First-principles data

- monoclinic Ga2N [#4]: r²SCAN average volume per atom 14.1 Å^3/atom
- CsFeP2O7 [P21/c]: r2SCAN+U average volume per atom 14.3 Å^3/atom [observed: volume 14.09 Å³/atom (293 K, diffraction)]
- tetragonal ScTi2C2N [#139]: r²SCAN average volume per atom 10.6 Å^3/atom
- Ca5VP4 [P3m1]: r²SCAN average volume per atom 27.0 Å^3/atom
- triclinic Cu5InTe4 [#2]: r2SCAN+rVV10 average volume per atom 23.1 Å^3/atom
- rhombohedral gallium antimonide (GaSb) [#166]: r2SCAN+rVV10 average volume per atom 28.7 Å^3/atom
- TaO2 [P21/c], no spin: r²SCAN average volume per atom 11.7 Å^3/atom [observed: TaO2 (I41/a): volume 11.31 Å³/atom (diffraction)]
- orthorhombic Sr2In3N2 [#71]: r²SCAN average volume per atom 21.3 Å^3/atom